Computed values

SrCrO4 (I41/amd), on the lattice of CaCrO4 / B3LYP / calculated band gap: 4.0 eV; vs measured: unstrained SrCrO4 (P21/c): band gap 2.44 eV
InAl2GaBAs5 (Cm) / HSE / smallest first-neighbour distance of aluminum: 2.420 Å / longest Al bond length in the first coordination shell: 2.480 Å
Al3N2As (I-4m2) / MVS (remark: doubtful: the gap is so narrow that the bands may be crossed or inverted) / calculated direct band gap: 0.749 eV
Nb3Pt4 (I4/mmm) / GGA-PBEsol (remark: without LO-TO splitting) / highest Γ-point phonon frequency: 245 cm⁻¹
BaAu2Si2 (I4/mmm) / HSE / volume per atom: 21 Å^3/atom
Al5P2As3 (I-4m2), at 1.5 GPa / DD-r2SCANH / calculated direct band gap: 2.483 eV
Ga2SeTe2 (Imm2), +1% biaxial strain parallel to (001) / GGA-PBEsol / volume per atom: 29 Å^3/atom
Cs3Rb2CuSb2 (R-3m), +1.5% [0001]/[11-20] shear strain / HSE / calculated band gap: 1.6 eV
YCuSe2 (Pnma) / GGA-PBEsol (remark: doubtful) / average electronic part of the relative permittivity: 9.858 / directionally averaged lattice thermal conductivity κL at room temperature: 1.450 W m-1 K-1 / orientation-averaged phonon thermal conductivity at room temperature for isotopically pure material: 1.455 W m-1 K-1 / orientationally averaged refractive index in the long-wavelength limit: 3.140
Ca2Nb2O7 (C2/m) / GGA-PBEsol / ΔHf: -3.0 eV atom⁻¹; vs measured: Ca2Nb2O7 (P21): formation enthalpy -3346 kJ/mol (298.15 K)
Zr3W (Immm) / r2SCAN+D3(BJ)-ATM / calculated band gap: 0.0 eV
Cr5Al4Si (P4/mmm) / GGA-PBEsol / volume per atom: 13 Å^3/atom
CuSeO3 (P-1), P = 2 GPa / PBEsol+SOC (remark: not the ground state) / magnetic moment: 0.2 μB per atom; vs measured: CuSeO3 (Pnma) at ambient pressure: saturation moment per atom 0.14 μB (powder, magnetometry)
La2PtSi2Ge (Pmm2) / HSE / density of states N(E) averaged over approximately EF ± 0.4 eV: 0.365 states/eV per atom / excess enthalpy over a mechanical mixture of Pmm2 La2PtGe3 and Pmm2 La2PtSi3: -9.972 meV/atom
VCr2 (Fd-3m) / LDA / volume per atom: 12 Å^3/atom
NbTa5C6 (P-3m1) / PET-OMat-S (machine-learned potential) / c44: 212.4 GPa / Poisson's ratio (Hill): 0.265 / polycrystalline longitudinal sound velocity: 6.440 km/s / transverse elastic wave velocity in the polycrystal: 3.644 km/s / Debye temperature (elastic): 538.3 K